As measured, AlSb (zincblende, F-43m) has a band gap of 1.6 eV (0 K). With WC, we obtain for rhombohedral AlSb (space group R-3m) a theoretical bandgap energy of 0.0 eV.
With PBEsol+DMFT, we obtain for trigonal Hf$_2$NbS$_3$Te$_3$ (space group P3m1) (-3% biaxial strain in the (0001) plane) a theoretical bandgap energy of 0.0 eV.
Calculations on P2-NaCoO$_2$ (space group P6$_3$/mmc) with DSH yield a theoretical bandgap energy of 5.7 eV.
Calculations on molysite (FeCl3) (space group R-3) with LDA (remark: not the ground state) yield a theoretical bandgap energy of 0.2 eV.
Calculations on monoclinic HgCdSSe (space group Cm) with HSE06 yield a theoretical bandgap energy of 0.9 eV.
Calculations on triclinic C$_{10}$H$_{34}$N$_4$Li$_2$O$_{22}$P$_4$ (space group P-1) with DD-r2SCANH yield a theoretical bandgap energy of 7.7 eV.
With DSH, we obtain for trigonal LaLiCdAs$_2$ (space group P3m1) a theoretical bandgap energy of 1.2 eV.
Calculations on monoclinic PbS$_2$ (space group P2$_1$/c) with r2SCANh+SOC yield a theoretical bandgap energy of 1.5 eV.
Calculations on NaInAsH (space group P63mc) with AM05 yield a theoretical bandgap energy of 0.9 eV.
Calculations on triclinic C$_{17}$H$_{10}$N$_5$O$_8$Se$_4$ (space group P-1) with mTASK yield a theoretical bandgap energy of 0.9 eV.
With evGW0@r2SCAN, we obtain for monoclinic Al$_7$P$_6$Sb (space group Cm) a theoretical bandgap energy of 1.5 eV.
With PBEsol, we obtain for orthorhombic PbSnSeTe (space group Pmm2) a theoretical bandgap energy of 0.0 eV.
With PBEsol+DMFT, we obtain for monoclinic MnCuSi (space group Cm) a theoretical bandgap energy of 0.0 eV.
With HSE06, we obtain for rhombohedral Na$_3$Ag$_3$As$_2$ (space group R-3m) (+3.6% uniaxial strain along [1-100], other dimensions held) a theoretical bandgap energy of 0.9 eV.
With AM05, we obtain for trigonal ZnGeF$_6$ (space group P-31c) a theoretical bandgap energy of 4.4 eV.
Calculations on AgGa4AlSe8 (space group P-42m) (on the lattice of AgIn4AlSe8) with r2SCAN yield a theoretical bandgap energy of 0.5 eV.
With LDA, we obtain for C6H8N8O8 (space group C2/m) (at 4.5 GPa) a theoretical bandgap energy of 0.8 eV.
Calculations on hexagonal BaAg$_2$Ge$_3$ (space group P6/mmm) (on the lattice of BaAg2Sn3) with r2SCAN+SOC yield a theoretical bandgap energy of 0.0 eV.
With HSE06, we obtain for tetragonal MgPd$_6$Al (space group P4/mmm) a theoretical bandgap energy of 0.0 eV.
Experiment gives NbSn2 (Fddd) a band gap of 0 eV (a metal, no gap). Calculations on hexagonal NbSn$_2$ (space group P6$_4$22) with HSE06 yield a theoretical bandgap energy of 0.0 eV.
Calculations on L21 Co$_2$FeAl (+1.6% biaxial strain in the (110) plane) with HSE06 yield a theoretical bandgap energy of 0.0 eV.
With PBE0-1/3, we obtain for tetragonal Cu$_4$ZrS$_4$ (space group I-42m) a theoretical bandgap energy of 4.1 eV.
Calculations on tetragonal Ba$_2$SrTlO (space group P4/mmm) with HSEsol yield a theoretical bandgap energy of 0.0 eV.
With HSE06, we obtain for monoclinic BaCu$_2$InSe$_3$S (space group Cm) (-4.5% uniaxial strain along [010]) a theoretical bandgap energy of 0.0 eV.